DFT (r2SCAN) run on silver tetraiodozincate (Ag₂ZnI₄) (P4̄2m) finished: cell volume per atom = 36.5 Å^3/atom
hybrid DFT (HSE06) run on Al₂B₄As₅P (Cm) finished: AlB₂As₃–AlB₂P₃ mixing energy (P3m1 endmembers as reference) = 14.18 meV/atom
DFT (r2SCAN) run on BaCuAs₂ (barium copper arsenide) (Cmcm), -1% biaxial strain in the (001) plane finished: cell volume per atom = 22.6 Å^3/atom
DFT (r2SCAN) run on Li₂CdSnBr₆ (lithium cadmium tin bromide) (R3), +0.75% biaxial strain in the (10-10) plane finished: computed bandgap = 2.80 eV
DFT (PBEsol) run on Ca-Ti-Ni compound CaTiNi₂ (P4/mmm) finished: C13 = 56.72 GPa, C33 = 163.3 GPa, C44 = 35.62 GPa, Drude plasma energy ħω_p averaged over directions = 4.118 eV, intraband plasma energy for polarisation parallel to the basal plane = 4.539 eV, c-axis Drude plasma frequency = 3.111 eV
DFT (PBEsol) run on ordered BaSi₀.₅Ge₀.₅O₃ (P2₁) finished: lowest Γ-point phonon frequency excluding acoustic modes (imaginary reported as negative) = 35.23 1/cm, mean clamped-ion dielectric constant = 3.200, mean long-wavelength refractive index = 1.789
DFT (PBEsol) run on K2AlO2F (P-3m1) finished: incompressibility = 95 GPa
hybrid DFT (HSE06) run on ordered Mg₀.₆₂₅Cd₀.₁₂₅Zn₀.₂₅O (P4/mmm), at 5 GPa finished: cell volume per atom = 9.8 Å^3/atom
DFT (PBEsol) run on Al₅C₃N (P6₃mc), -3% biaxial strain in the (10-10) plane finished: cell volume per atom = 10.8 Å^3/atom; vs observed: unstrained Al5C3N (P63mc): volume = 11.22 Å³/atom (diffraction)
r2SCAN+SOC run on GaAlBiSb (gallium aluminum bismuth antimonide) (Cc), +1.5% shear strain between [001] and [010] finished: computed bandgap = 0.00 eV
DFT (r2SCAN) run on Ti-Mn compound Ti₃Mn (Immm) finished: heat of formation = -0.08 eV atom⁻¹
DFT (PBEsol) run on ordered Mg₀.₅Hg₀.₅SnS₂ (P2/m), on the lattice of MgSn2HgSe4 finished: computed bandgap = 0.00 eV
DFT (PBEsol) run on Sc2Ni2Te (P-6m2) finished: incompressibility = 94 GPa
PBEsol+D3 run on Na₃SeF (Pm3̄m) finished: heat of formation = -1.83 eV atom⁻¹
vdW-DF3-opt1 run on InGa2PBi2 (I-4m2) (remark: doubtful: it includes the strain energy of another functional's geometry) finished: heat of formation = 0.03 eV atom⁻¹
DFT (r2SCAN) run on TaW₂B₆ (tantalum tungsten boride) (R3̄m) finished: cell volume per atom = 8.9 Å^3/atom